First-principles data

## Y2Si2O7 (P21/m)
r2SCAN results
length of lattice vector a: 5.038 Å
lattice parameter b: 8.075 Å
c-axis lattice parameter: 7.342 Å
observed: a = 5.036, b = 8.065, c = 7.327 Å (single crystal, single-crystal X-ray diffraction, on the paper's own axes)

## TiBr4 (titanium(IV) bromide) (C2/c, No. 15), S_Br (1-fold site), dopant: S, 4.17%
PBE+D3(BJ) results
length of lattice vector a: 12.11 Å
lattice parameter b: 7.554 Å
c-axis lattice parameter: 6.307 Å
average distance from the dopant atom to the nearest neighboring atom: 2.195 Å
change in cell volume per atom: -0.699 %

## ordered Sc0.25In0.25Al0.5N (I-4, No. 82), Cd_Al (site 1 of 2), -1% equibiaxial strain parallel to (001), Cd doping level 12.5%
PBEsol results
length of lattice vector a: 4.640 Å
c-axis lattice parameter: 9.427 Å
⟨d⟩ from the doped site to its 4 NNs: 2.204 Å
change in cell volume per atom: 2.479 %

## ordered TlGaSe0.5Te1.5 (Pma2, No. 28)
PBEsol results
length of lattice vector a: 6.657 Å
lattice parameter b: 8.267 Å
c-axis lattice parameter: 8.249 Å
mass density: 7.389 g/cm^3
average nearest-neighbor distance ⟨d_NN⟩: 2.774 Å
Te–neighbour distance averaged over the 2 closest atoms: 2.651 Å